Computed values

| Formula | Symmetry | Functional | Volume [Å³/atom] | expt. |
|---|---|---|---|---|
| Sn2Te3 | R-3m | rev-vdW-DF2 | 31.7 | - |
| Ta₃Si₂N | #213 | r²SCAN | 13.6 | - |
| Ca₃Pt₄Al₇ | #139 | r²SCAN | 19.1 | - |
| YZr₂Pd₉ | #123 | r²SCAN | 16.3 | - |
| Nb₃Cr₃C | #227 | r²SCAN | 13.6 | - |
| NaAg₃TiTe₄ | #215 | r2SCAN+rVV10 | 31.0 | - |
| Sc₃Ni₂Ga₉ | #71 | r2SCAN+rVV10 | 15.8 | - |
| Ni₅Pd | #65 | r²SCAN | 11.3 | - |
| BiCo₂O₆ | #162 | PBEsol | 10.7 | - |
| Zr5Sn4 | P63/mcm | r2SCAN+rVV10 | 22.1 | - |
| RaNbO₂N | #123 | r2SCAN+rVV10 | 14.2 | - |
| Sc₄C₅ | #10 | r2SCAN+rVV10 | 12.7 | - |
| MgHg3Te4 | P-43m | r2SCAN+rVV10 | 34.4 | - |
| cubic SrSnO₃ | - | r2SCAN+rVV10 | 13.3 | SrSnO3 (Pnma): volume 13.13 Å³/atom (diffraction) |
| Mg₉Cu₄ | #139 | r²SCAN | 17.9 | - |
| Ca4Sb2Te | I-42d | r2SCAN+rVV10 | 30.1 | - |